* SnO2 (space group I-42d): r2SCAN volume per atom 22 Å^3/atom; vs expt.: SnO2 (P42/mnm): volume = 11.92 Å³/atom (diffraction)
* zinc-blende BP (space group F-43m): PBEsol κ_l,avg (300 K) 505.4 W/m-K, orientation-averaged phonon thermal conductivity at 300 K for isotopically pure material 565.6 W/m-K; vs expt.: thermal conductivity = 500 W/(m K) (cubic, 298 K)
* Al₂NP (space group P-4m2, tetragonal): PET-OMAD-S (machine-learned potential) bulk modulus B_0 123 GPa
* Ti₄V₂CN (space group P-3m1, trigonal): SevenNet-0 (machine-learned potential) (remark: without LO-TO splitting) highest optical phonon frequency at Γ 590 1/cm
* CaAl₂S₄ (space group I-4, tetragonal): r2SCAN (remark: doubtful) orientationally averaged effective hole mass (harmonic average) 1.110 m_e
* zinc-blende BeSe (space group F-43m, cubic), (001) biaxial strain, ε_∥ = -2.25%, ε_⊥ = 0: GW (G0W0@PBE) calculated band gap E_g 3.6 eV; vs expt.: unstrained BeSe (F-43m): band gap = 4.0 eV
* In₂GaN₃ (space group P-3m1, trigonal), +3% (0001) biaxial strain: GFN1-xTB (tight binding) lowest q = 0 optical phonon frequency ν_opt (minus sign if imaginary) 73.02 1/cm
* ZnTe (space group F-43m), +3% uniaxial strain along [111]: PBE strain energy 5.524 meV per atom, axial stress under uniaxial loading (tensile positive) 2.164 GPa
* Na₂Te (space group Fm-3m, cubic), under 4 GPa pressure: PBE (remark: doubtful) orientationally averaged effective hole mass (harmonic average) 0.626 m_e
* ZrSiC₂ (space group R3m, rhombohedral): MACE-MPA-0 (machine-learned potential) volume per atom 13 Å^3/atom
* bcc W, -2% (001) biaxial strain: spline MEAM (force field) strain energy 24.27 meV per atom, ⟨σ_∥⟩ (tension positive) -12.30 GPa
* PtCu (space group I41/amd): PBEsol room-temperature resistivity 12 μΩ·cm
* GaAl₂AsSb₂ (space group Cm, monoclinic): PBEsol bulk modulus B_0 58 GPa
* KLiSe (space group P4/nmm, tetragonal): WC volume per atom 24 Å^3/atom; vs expt.: volume = 24.62 Å³/atom (diffraction)
* Hf₂Pd (space group I4/mmm, tetragonal), -0.5% (001) biaxial strain: PBEsol unit-cell parameter a 3.243 angstrom, c-axis lattice parameter 10.71 angstrom, crystal density 13.67 g cm⁻³, mean nearest-neighbour distance 2.848 angstrom, minimum distance from Pd to its nearest neighbors 2.848 angstrom, longest center-to-vertex distance in the Pd coordination polyhedron 2.848 angstrom; vs expt.: unstrained Hf2Pd (I4/mmm): a = 3.251, c = 11.061 Å (X-ray powder diffraction)
* zinc-blende MgS: PBEsol frequency of the highest optical mode at Γ in the computed cell 340.9 1/cm
* YScGaN3 (space group P3m1): PBEsol0 calculated band gap E_g 2.5 eV
* antiperovskite K₃IO: LDA conduction-band effective mass 0.30 m_e
* hcp Hf (space group P63/mmc), +3% shear strain between [0001] and [11-20]: PET-OMAD-S (machine-learned potential) strain energy 2.365 meV per atom, shear component of the stress tensor 1.042 GPa
* Ga₂AlNAs₂ (space group I-4m2, tetragonal), +1% (001) biaxial strain: PBEsol volume per atom 19 Å^3/atom
* AuCu3-type YIn₃ (space group Pm-3m, cubic), -3% (001) biaxial strain: PBEsol room-temperature resistivity 12 μΩ·cm; vs expt.: unstrained YIn3 (Pm-3m): resistivity = 8 μΩ cm (single crystal, 295 K, four-wire resistance)
* CaCAs2 (space group R-3m): PBEsol lowest q = 0 optical phonon frequency ν_opt (minus sign if imaginary) 90.27 1/cm
* InAlPAs (space group Pmm2), -1.5% biaxial strain in the (001) plane: PBEsol volume per atom 24 Å^3/atom
* cubic BAs, +3% (001) biaxial strain: PBEsol orientationally averaged effective hole mass (harmonic average) 0.211 m_e, Hill-averaged shear modulus G_H 118.7 GPa, E_VRH 266.2 GPa, strain energy 22.18 meV per atom, ⟨σ_∥⟩ (tension positive) 8.347 GPa; vs expt.: unstrained BAs (cubic, F-43m): Young's modulus = 388 GPa (single crystal); unstrained BAs (zinc blende, F-43m): shear modulus = 128 GPa (single crystal, from measured elastic constants)